Simulation summary

(111) orthorhombic MgSiO3 perovskite surface; DFT-r2SCAN; surface formation energy 1.15 J/m²
defect chalcopyrite HgGa2S4; DD-r2SCANH with spin-orbit coupling; computed band gap Eg 3.02 eV; vs lab value: band gap = 2.84 eV (single crystal, photoelectric measurements)
Ru3Rh7 (P-6m2), start: PBEsol; G0W0 from PBEsol; electron lifetime at 2 eV (G0W0 on PBEsol) 3.8 fs; electron λ_inel (2 eV, G₀W₀ on PBEsol) 3.1 nm; inelastic lifetime τ of 2 eV holes from PBEsol-based G0W0 3.6 fs; hole λ_inel (2 eV, G₀W₀ on PBEsol) 1.0 nm; electron λ_inel (5 eV, G₀W₀ on PBEsol) 2.1 nm
Sc3Ti5N8 (R-3m); DFT-r2SCAN; electrical resistivity of a square nanowire 8 nm wide at 300 K (r2SCAN, with any SOC correction) 37.6 uOhm cm; r2SCAN Drude scattering time τ of electrons at 300 K, including any SOC correction 7.2 fs; r2SCAN Ziman electron-phonon resistivity at 77 K, SOC-corrected where applicable 1.93 uOhm cm; plasma frequency ωp (r²SCAN, with any spin-orbit correction) 5.26 eV; temperature coefficient of the phonon-limited resistivity at 300 K (r2SCAN, with any spin-orbit correction) 0.450 % per K; r2SCAN electrical resistivity anisotropy ratio (max/min, including any SOC correction) 1.05
Te2O5 (P21); r2SCAN+rVV10; modulus of rigidity 46 GPa; E-modulus 109 GPa
Na17Fe5O16 (Cm); r2SCAN+U; volume 14.2 Å³/atom
(0001) NaNiIO6 surface (P312), ISPIN = 1; DFT-r2SCAN (remark: may be polar); surface formation energy 0.88 J/m²
HfMn6Sn6 (P6/mmm); DFT-r2SCAN; computed band gap Eg 0.00 eV
LiGeBO4 (I-4); DFT-HSE06; κph at 300 K along the most thermally conductive direction, from the BTE at the HSE06 level 20.36 W/(m·K)
Ba2BiSb2 (Immm); r2SCAN+rVV10; K0 40 GPa
(31-1) BeSiSbP surface (Cc); DFT-r2SCAN (remark: may be polar); surface formation energy 1.00 J/m²
Sm3MnAlS7 (P6_3); DFT-r2SCAN (remark: without scattering by spins); a-axis lattice thermal conductivity at 300 K (r2SCAN, phonon BTE) 1.60 W/(m·K); lattice contribution to the thermal conductivity along b at 300 K (Boltzmann transport, r2SCAN meta-GGA) 1.60 W/(m·K); c-axis lattice thermal conductivity at 300 K from the Boltzmann transport equation with r2SCAN 2.39 W/(m·K); Tr(κL)/3 of the isotopically pure material at 300 K (BTE, r2SCAN functional) 1.89 W/(m·K); lattice thermal conductivity along the most conductive direction at 300 K (BTE, r2SCAN) 2.39 W/(m·K)
Y2ZrO5 (Pnma); DFT-r2SCAN; modulus of rigidity 75 GPa; E-modulus 194 GPa
cubic Lu2O3; r2SCANh; volume 13.9 Å³/atom; vs lab value: volume = 14.04 Å³/atom (diffraction)
Ca2Pd6P3 (P-62m); DFT-r2SCAN; K0 121 GPa
CaIn2O4 (P21/c); r2SCANh; εs 13.8
InGeTe3 (P-31m); Boltzmann equation in r2SCAN+rVV10; off-diagonal share of the lattice thermal conductivity at 300 K from r2SCAN Boltzmann transport 5.89 %; κL anisotropy (max/min) at 300 K from the r²SCAN phonon BTE 2.96; κ_lat along the lowest-conductivity axis (T = 300 K, BTE, r²SCAN) 0.76 W/(m·K); mean relative phonon linewidth at 300 K (BTE, r2SCAN) 2.74 %; BTE-calculated mean phonon thermal conductivity κph at 300 K using the r²SCAN functional 1.75 W/(m·K); vs lab value: InGeTe3 (R-3): thermal conductivity = 0.78 W/(m K) (polycrystal, 295 K, laser flash with Dulong-Petit heat capacity)
MnRhZn6 (P4/mmm); DFT-r2SCAN; K0 121 GPa
Y3Rh3Ga8 (Immm); DFT-r2SCAN; total magnetic moment per atom 0.00 μ_B/atom
Na3NiO3 (P-1); Boltzmann equation in r2SCAN; off-diagonal share of the lattice thermal conductivity at 300 K from r2SCAN Boltzmann transport 17.68 %; mean fractional phonon linewidth ⟨Γ/ω⟩ at T = 300 K from r²SCAN 4.0 %
wurtz-stannite Cu2MgSiS4; Boltzmann equation in r2SCAN; off-diagonal share of the lattice thermal conductivity at 300 K from r2SCAN Boltzmann transport 4.00 %; lattice thermal conductivity anisotropy κ_max/κ_min at 300 K (r2SCAN) 1.28; lattice thermal conductivity along the least conductive direction at 300 K (r2SCAN) 4.15 W/(m·K); mean fractional phonon linewidth ⟨Γ/ω⟩ at T = 300 K from r²SCAN 2.7 %; BTE-calculated mean phonon thermal conductivity κph at 300 K using the r²SCAN functional 4.80 W/(m·K)
Ta6Nb3Te2S3 (P2_1/m); r2SCAN+rVV10; K0 114 GPa
orthorhombic YCrO3; Boltzmann equation in r2SCAN; off-diagonal share of the lattice thermal conductivity at 300 K from r2SCAN Boltzmann transport 3.92 %; mean relative phonon linewidth at 300 K (BTE, r2SCAN) 1.39 %
Pt (Fm-3m); DFT-PBEsol; modulus of rigidity 63 GPa; E-modulus 177 GPa; vs lab value: shear modulus = 63 GPa, Young's modulus = 173 GPa (293 K, 99.9% Pt)